Calculated properties

## CaC2-type CeC2
revTPSS results
lattice constant a: 3.735 Å
c lattice constant: 6.319 Å
expt.: a = 3.88, c = 6.49 Å (C11)

## LiCa3OsO6 (lithium calcium osmium oxide) (R-3c, rhombohedral)
PBEsol results
spin contribution to the Os magnetic moment: 1.15 μB
expt.: ordered moment 2.2 μB (for Os, neutron powder diffraction)

## BaB6 (barium boride) (Pm-3m, cubic)
PBEsol results
formation enthalpy: -0.44 eV/atom
expt.: formation enthalpy -79.6 kcal/mol (298 K)

## tetragonal BaMoO4
PBE0 results
static relative permittivity: 9.8
expt.: static permittivity 9.84 (microwave dielectric measurement)

## RhGe (rhodium germanide) (Pnma, orthorhombic)
MS2 results
formation enthalpy: -0.61 eV/atom
expt.: formation enthalpy -113.8 kJ/mol (direct synthesis calorimetry)

## tetragonal WSi2 (I4/mmm)
r2SCAN+D4 results
aggregate shear modulus: 213 GPa
isotropic Young's modulus: 493 GPa
Poisson coefficient ν in the isotropic approximation: 0.158
single-crystal elastic constant C11: 460 GPa
single-crystal elastic constant C12: 124 GPa
single-crystal elastic constant C13: 102 GPa
expt.: shear modulus 204 GPa, Young's modulus 468 GPa, Poisson's ratio 0.14, C11 442.8 GPa, C12 121.7 GPa, C13 81 GPa

## rock salt YbP
HSE06 results
formation enthalpy: -1.16 eV/atom

## orthorhombic Ta3N5
r2SCANh results
lattice constant a: 3.863 Å
length of lattice vector b: 10.246 Å
c lattice constant: 10.281 Å
expt.: a = 3.893, b = 10.264, c = 10.264 Å (diffraction, on the paper's own axes)